{"compound": "AlPO4-20", "method": "r2SCAN", "calculated Eg^dir [eV]": 6.47}
{"compound": "MnCuSb", "space_group": "F-43m", "method": "PBE", "V/N [Å³/atom]": 19}
{"compound": "VO", "space_group": "Pmmn", "method": "HSE06+D3", "magnetization M [Bohr magnetons per atom]": 0.0}
{"compound": "CeRuSi", "space_group": "P4/nmm", "method": "r2SCAN", "maximum on-site magnetic moment [μB]": 0.97, "saturation magnetization [T]": 0.24, "absolute DOS spin polarization at EF [%]": 23, "magnetic energy difference ΔE = E_other − EFM (lowest-energy other order) [meV per magnetic atom]": 2}
{"compound": "Y2In", "space_group": "P63/mmc", "method": "PBE", "maximum on-site magnetic moment [μB]": 0.16, "saturation magnetization [T]": 0.06, "absolute DOS spin polarization at EF [%]": 38, "magnetic energy difference ΔE = E_other − EFM (lowest-energy other order) [meV per magnetic atom]": 2.1}
{"compound": "Th3MgRh2Pb3", "space_group": "P63mc", "system": "spin-paired calculation", "method": "r2SCAN", "E_form [eV per atom]": -0.6}
{"compound": "Sc3In3Sn4", "space_group": "Cmmm", "method": "r2SCAN", "volumetric mass density [g cm⁻³]": 6.79, "ΔE vs. competing phases [meV atom⁻¹]": 41, "cohesion energy [eV per atom]": 3.63, "total density of states (TDOS) at EF [per eV per atom]": 0.50}
{"compound": "BaCuGe2O6", "space_group": "P-4", "method": "r2SCAN", "volumetric mass density [g cm⁻³]": 4.67, "ΔE vs. competing phases [meV atom⁻¹]": 73, "cohesion energy [eV per atom]": 4.96}
{"compound": "Cs2O", "space_group": "Fm-3m", "method": "PBE", "magnetization M [Bohr magnetons per atom]": 0.0}
{"compound": "alpha-La2S3", "method": "PBE", "E_form [eV per atom]": -2.2, "measured": "formation enthalpy = -1184 kJ/mol"}
{"compound": "NaSrAs", "space_group": "P63/mmc", "method": "HSE06", "calculated Eg^dir [eV]": 1.32}
{"compound": "ScCuGe", "space_group": "P-62m", "method": "r2SCAN", "E_form [eV per atom]": -0.7}
{"compound": "NbB2", "space_group": "P63/mmc", "method": "r2SCAN", "maximum on-site magnetic moment [μB]": 0.27, "saturation magnetization [T]": 0.26, "absolute DOS spin polarization at EF [%]": 42, "magnetic energy difference ΔE = E_other − EFM (lowest-energy other order) [meV per magnetic atom]": 3}
{"compound": "Li3GdH6", "space_group": "R-3", "method": "r2SCAN+rVV10", "calculated Eg^dir [eV]": 1.79}
{"compound": "CaCo2Si5", "space_group": "P4mm", "method": "r2SCAN", "magnetization M [Bohr magnetons per atom]": 0.0}
{"compound": "ScC8N", "space_group": "Pmma", "method": "r2SCAN", "V/N [Å³/atom]": 11}
{"compound": "TaBeP", "space_group": "Pnma", "method": "r2SCAN", "V/N [Å³/atom]": 12}
{"compound": "LaFe4Si12", "space_group": "Im-3", "method": "r2SCAN", "volumetric mass density [g cm⁻³]": 4.06, "ΔE vs. competing phases [meV atom⁻¹]": 378, "cohesion energy [eV per atom]": 4.57, "total density of states (TDOS) at EF [per eV per atom]": 0.27}
{"compound": "CaCu2P2", "space_group": "I4/mmm", "method": "r2SCAN+rVV10", "magnetization M [Bohr magnetons per atom]": 0.0}
{"compound": "MnPt6In", "space_group": "Fm-3m", "method": "r2SCAN", "volumetric mass density [g cm⁻³]": 17.80, "ΔE vs. competing phases [meV atom⁻¹]": 22, "cohesion energy [eV per atom]": 5.42, "total density of states (TDOS) at EF [per eV per atom]": 0.93}
{"compound": "rock-salt NiO", "method": "r2SCAN", "magnetization M [Bohr magnetons per atom]": 0.0}
{"compound": "LuTaO4", "space_group": "P21/c", "system": "spin-paired calculation", "method": "r2SCAN", "V/N [Å³/atom]": 11, "measured": "LuTaO4 (P2/c): volume = 11.92 Å³/atom (diffraction)"}
{"compound": "Na2PdP", "space_group": "P63/mmc", "method": "the learned potential PET-MAD, at its own relaxed structure and not DFT's", "MLIP-relaxed volume [Å³/atom]": 18.70, "formation energy from a machine learning potential at its own optimized geometries [eV per atom]": -0.470, "energy relative to competing phases from a machine-learning potential at its own optimized geometries [meV atom⁻¹]": 56}
{"compound": "Li2Se", "space_group": "P63/mmc", "method": "r2SCAN+D4", "magnetization M [Bohr magnetons per atom]": 0.0}
{"compound": "Zr3Cu4Si4", "space_group": "Immm", "method": "r2SCAN", "V/N [Å³/atom]": 15}
{"compound": "PdBi2", "space_group": "I4/mmm", "method": "r2SCAN", "E_form [eV per atom]": -0.2}
{"compound": "CsKV2Cl6", "space_group": "P63/mmc", "method": "r2SCAN+rVV10", "maximum on-site magnetic moment [μB]": 2.41, "saturation magnetization [T]": 0.00, "magnetic energy difference ΔE = E_other − EFM (lowest-energy other order) [meV per magnetic atom]": -110}
{"compound": "spinel CdIn2O4", "space_group": "Fd-3m", "method": "r2SCAN+U", "E_form [eV per atom]": -1.8}
{"compound": "SrIr", "space_group": "P63/mmc", "method": "r2SCAN", "V/N [Å³/atom]": 27}
{"compound": "Rb3As7", "space_group": "P-1", "method": "r2SCAN+rVV10", "ΔE vs. competing phases [meV atom⁻¹]": 11}
{"compound": "half-Heusler ScPtSb", "method": "HSE06", "calculated electronic band gap [eV]": 0.9}
{"compound": "Bi2Ge2Te5", "space_group": "P3m1", "method": "vdW-DF-cx", "magnetization M [Bohr magnetons per atom]": 0.0}